Task: estimate the evGW@r2SCAN result for Mg2Zn3S2Te3 (R3m).
Answer: calculated bandgap 2.22 eV

Task: estimate the DFT (PBEsol) result for Ag₃P₁₁ (#8) (under biaxial strain of +1% in the (100) plane).
Answer: calculated bandgap 0.69 eV

Task: estimate the DFT-LDA result for GaAl3AsSb3 (P3m1) (+2% biaxial strain in the (10-10) plane).
Answer: calculated bandgap 0.00 eV

Q: What does DFT (r2SCAN) give for LaRhPdSbAs (#129)?
A: The calculated bandgap is 0.00 eV.

Q: What does DFT (r2SCAN) give for ScSnN (#187) (under 10 GPa pressure)?
A: The calculated bandgap is 0.00 eV.

Q: What does rVV10 give for C₂₈H₃₀O₂S₂ (#2)?
A: The calculated bandgap is 0.61 eV.

Task: estimate the DFT-LDA result for VZrCN (#160) (ε_[0001] = -0.5%, uniaxial).
Answer: calculated bandgap 0.00 eV

Q: What does hybrid DFT (HSE06) give for CuInTe₂ (#160)?
A: The calculated bandgap is 0.00 eV.
Experiment gives CuInTe2 (I-42d) a band gap of 0.93 eV (polycrystal, 295 K, diffuse reflectance).

Q: What does DFT (r2SCAN) give for BiSbO₄ (#65)?
A: The calculated bandgap is 1.34 eV.

Q: What does hybrid DFT (HSE06) give for ordered MgTe₀.₂Se₀.₈ (#71) (under biaxial strain of +1% in the (100) plane)?
A: The calculated bandgap is 1.51 eV.

Task: estimate the DFT (r2SCAN) result for Ag (#223).
Answer: calculated bandgap 0.00 eV
As measured, Ag (Fm-3m) has a band gap of 0 eV (a metal, no gap).

Task: estimate the HSE06+D3(BJ) result for Bi₆S₂Te₇ (#12) (under biaxial strain of -3% in the (100) plane).
Answer: calculated bandgap 1.01 eV

Task: estimate the PBEsol0 result for 6H-ZnS (#186).
Answer: calculated bandgap 3.86 eV
Experiment gives it a band gap of 3.84 eV (6H).

Task: estimate the DFT (PBEsol) result for Pt₃TeSe₃S₂ (#8) (under biaxial strain of -4.5% in the (010) plane, other dimensions fixed).
Answer: calculated bandgap 0.00 eV

Task: estimate the hybrid DFT (HSE06) result for Sr2LaFe3O9 (P-3m1) (+0.5% biaxial strain in the (0001) plane).
Answer: calculated bandgap 0.00 eV

Task: estimate the HSE06+D3(BJ) result for C₈H₂₀Cu₂I₂N₄S₄ (#2) (under 0.5 GPa pressure).
Answer: calculated bandgap 3.19 eV